Experimentally, CoSe (P63/mmc) at ambient pressure has a volume of 15.12 Å³/atom (diffraction).
Task: estimate the GGA-PBEsol result for hexagonal CoSe [P6₃/mmc] (under 3 GPa pressure).
Answer: volume 13.7 Å³/atom

Task: estimate the rVV10 result for rhombohedral BiSbSe₃ [R3m] (biaxially strained by +0.5% in the (0001) plane).
Answer: volume 29.3 Å³/atom

Q: What does PET-OMAD-S+D3(BJ) (machine-learned potential) give for monoclinic ordered SnS₁.₅Se₀.₅ [Cm] (P3m1 atomic arrangement)?
A: The volume is 21.7 Å³/atom.

Q: What does GGA-PBE give for Hf3Zr2N5 [R-3m] (-1% biaxial strain in the (0001) plane)?
A: The volume is 11.7 Å³/atom.

Experiment gives Ge (P43212) a volume of 20.45 Å³/atom (diffraction).
Task: estimate the GGA-PBE result for Ge-III.
Answer: volume 21.6 Å³/atom

Task: estimate the SevenNet-0 (machine-learned potential) result for orthorhombic CoMgF₄ [Cmmm].
Answer: volume 11.8 Å³/atom

Q: What does PET-OMAD-S (machine-learned potential) give for trigonal Rb₃Sb₂Cl₉ [P321]?
A: The volume is 32.1 Å³/atom.

Task: estimate the SevenNet-l3i5 (machine-learned potential) result for monoclinic Ba₂LaTaO₆ [C2/m].
Answer: volume 16.6 Å³/atom

Q: What does GGA-PBEsol give for CaAl2HfO6 [Imm2] (+2.4% uniaxial strain along [100])?
A: The volume is 10.0 Å³/atom.

Q: What does vdW-DF-cx give for trigonal ordered GaTe₀.₂₅Se₀.₇₅ [P3m1] (-2.4% [112̄0] uniaxial strain)?
A: The volume is 26.4 Å³/atom.

Task: estimate the GFN1-xTB (tight binding) result for Ge3Si [Cm].
Answer: volume 23.7 Å³/atom

Q: What does PET-MAD-S 1.6 (machine-learned potential) give for rhombohedral NaBiF₄ [R3̄m]?
A: The volume is 15.0 Å³/atom.

Q: What does PET-OMAD-S (machine-learned potential) give for tetragonal HfAgSi₂ [P4/nmm]?
A: The volume is 16.2 Å³/atom.

In the lab, ZrGa3 (I4/mmm) shows a volume of 17.21 Å³/atom (diffraction).
Q: What does GGA-PBEsol give for tetragonal ZrGa₃ [I4/mmm]?
A: The volume is 16.9 Å³/atom.

Task: estimate the GGA-PBEsol result for trigonal ordered Si₀.₅Ge₀.₅ [P3m1] (biaxially strained by -3% in the (112̄0) plane).
Answer: volume 20.6 Å³/atom

Experiment gives Pt3Zn (Pm-3m) a volume of 14.75 Å³/atom (diffraction).
Q: What does GGA-PBEsol give for L12 Pt₃Zn [Pm3̄m]?
A: The volume is 14.6 Å³/atom.

Task: estimate the GFN1-xTB (tight binding) result for orthorhombic Al₃P₂As [Imm2] (biaxially strained by +1.6% in the (001) plane).
Answer: volume 21.7 Å³/atom

Experimentally, Au (Fm-3m) has a volume of 16.88 Å³/atom (293 K, diffraction).
Q: What does GGA-PBEsol give for Au [Fm-3m]?
A: The volume is 17.3 Å³/atom.

Q: What does GGA-PBE give for rhombohedral ordered GaP₀.₅Sb₀.₅ [R3m]?
A: The volume is 25.3 Å³/atom.

In the lab, unstrained SiO2 (P6222) shows a volume of 13.23 Å³/atom (diffraction).
Q: What does Tersoff (force field) give for β-quartz SiO₂ (biaxially strained by +3% in the (0001) plane)?
A: The volume is 14.6 Å³/atom.

Q: What does GGA-PBEsol give for Li2IrO3 [C2/m] (+2% uniaxial strain along [001])?
A: The volume is 12.8 Å³/atom.

Q: What does SevenNet-l3i5 (machine-learned potential) give for Fe2NiB [I-4]?
A: The volume is 9.5 Å³/atom.

Task: estimate the PET-OMAD-S (machine-learned potential) result for monoclinic ordered Mg₀.₇₅Zn₀.₂₅S [Cm].
Answer: volume 21.7 Å³/atom

As measured, unstrained Al2O3 (R-3c) has a volume of 8.47 Å³/atom (300 K, diffraction).
Task: estimate the PET-MAD-S 1.6 (machine-learned potential) result for rhombohedral Al₂O₃ [R3m] (-1.5% [112̄0] uniaxial strain).
Answer: volume 9.0 Å³/atom